Formula; Symmetry; System; Theory; Remark; Result; experiment
ordered Na0.5Li0.5AlO2; C2221; -; DFT-PBEsol; -; mean electron mass 0.45 m_e; -
CoCu2Ti; P4mm; (110)-oriented surface, thickness t = 6.4 Å; DFT-PBE; -; work function 4.5 eV; -
CuMnO2; P-1; -; LDA+U; -; largest spin moment on one atom 3.744 μB; ordered moment 3.03 μB (triclinic low-temperature crednerite (C-1 setting), for Mn, 4 K, neutron powder diffraction)
ScVTa2O8; Imm2; -; DFT-PBEsol; -; net moment 0.2 μB/atom; -
Co3Cu; Pm-3m; (111)-oriented surface, thickness t = 8.2 Å; DFT-PBE; -; "mean distance to the nearest neighbour 2.434 Å; distance between the film's outermost nuclei 6.323 Å; shortest distance between two atoms 2.408 Å"; -
InGaAl2N4; P-42m; Pb substituting for Ga, 1 in 4; HSE03; doubtful: the moment doesn't fit the electron count, so bands are partly filled on this k-mesh; "theoretical widest gap near the Fermi level 1.410 eV; theoretical gap between filled and empty levels 0.000 eV; net spin moment of the cell 0.750 μB; largest spin moment on one atom 0.119 μB"; -
tetragonal SrZrO3; I4/mcm; -; PET-MAD-S 1.6 (machine-learned potential); -; volume 14 Å³/atom; SrZrO3 (Pnma): volume 13.79 Å³/atom (diffraction)
Au; Fm-3m; (111)-oriented surface, thickness t = 9.3 Å; DFT-PBE; -; density of states within about 0.2 eV of the Fermi level 0.300 states/eV per atom; -
ordered YSc0.5Ga0.5N2; R-3m; Ca at the Y position (Ca_Y), 1 out of 8; DFT (LDA); doubtful: it includes the strain energy of another functional's geometry; substitution energy 2.4 eV; -
ordered Ta0.5Nb0.5Sb; Imm2; (010)-oriented surface, thickness t = 9.3 Å; DFT-PBEsol; -; work function 4.6 eV; -
TaW2MoS8; P-6m2; Te at the S position (Te_S) (site 4 of 4), 1 out of 24; DFT-PBEsol; -; density of states within about 0.4 eV of the Fermi level 0.189 states/eV per atom; -
RuPt; P-6m2; (11-20)-oriented surface, thickness t = 6.8 Å; DFT-PBEsol; -; work function 5.1 eV; -
ordered Hf0.5Zr0.5SeTe; Pm; two-dimensional (2D) nanosheet, 1L; PBE+D3(BJ); -; "mean distance to the nearest neighbour 2.737 Å; height between the outermost atoms 3.392 Å; lattice constant a 3.821 Å; lattice constant b 6.608 Å"; -
ZnTiAs2S8; C2; two-dimensional (2D) nanosheet, 1L; r²SCAN+D3(BJ); -; ionization energy 6.2 eV; -
Ga2PSb; R3m; Cd substituting for Ga (next to 1 P and 3 Sb), 12.5% Cd; DFT-r2SCAN; -; "lattice constant a 4.075 Å; lattice constant c 20.70 Å; mean distance from the doped site to its 4 nearest neighbours 2.627 Å; change in volume per atom 1.624 %"; -
ordered W0.5Mo0.5Ge0.5Si1.5; P4mm; +2% biaxial strain in the (001) plane; DFT-PBE; -; density of states within about 0.4 eV of the Fermi level 0.149 states/eV per atom; -